Simulation summary

With DFT (PBEsol), we obtain for CaMg₃Se₄ [No. 221] a bulk modulus of 61 GPa.

With DFT (PBEsol), we obtain for LaCo2SiAs [I4mm] a bulk modulus of 127 GPa.

With hybrid DFT (HSE06), we obtain for Y₄Si₃Ge₅ [No. 5] a bulk modulus of 80 GPa.

With DFT (PBEsol), we obtain for Sc7InN8 [P4/mmm] a bulk modulus of 207 GPa.

With DFT (PBEsol), we obtain for HfSn₂GeO₈ [No. 35] a bulk modulus of 207 GPa.

With EAM (force field), we obtain for TaPt₂Ni [No. 139] (remark: doubtful: it relaxed to a cell whose proportions differ from the given one's by over 8%) a bulk modulus of 213 GPa.

With PET-OMat-S+D3(BJ) (machine-learned potential), we obtain for PtGe3S4Se2Te2 [P1] a bulk modulus of 31 GPa.

Calculations on HfPtS3Te [P3m1] with HSE06+D3(BJ) yield a bulk modulus of 50 GPa.

Calculations on wurtzite MgTe with DFT (r2SCAN) yield a bulk modulus of 38 GPa.

Measurements on ZrSiO4 (zircon, tetragonal, I41/amd) find a bulk modulus of 227 GPa (single crystal, high-pressure single-crystal XRD). With DFT (PBEsol), we obtain for scheelite-type ZrSiO₄ a bulk modulus of 244 GPa.

Calculations on TiIr₃ [No. 166] with DFT (r2SCAN) yield a bulk modulus of 321 GPa.

With PET-MAD-S 1.6+D3(BJ) (machine-learned potential), we obtain for C₃BrN [No. 11] a bulk modulus of 12 GPa.

With DFT (PBEsol), we obtain for Y₆AgAu₃In₂ [No. 107] a bulk modulus of 80 GPa.

With DFT (PBEsol), we obtain for RbCdP [P63/mmc] a bulk modulus of 33 GPa.

With DFT (PBEsol), we obtain for Ga₅As₄Sb [No. 160] a bulk modulus of 64 GPa.

Calculations on HfPtSn₂S₈ [No. 12] with MACE-MPA-0 (machine-learned potential) yield a bulk modulus of 41 GPa.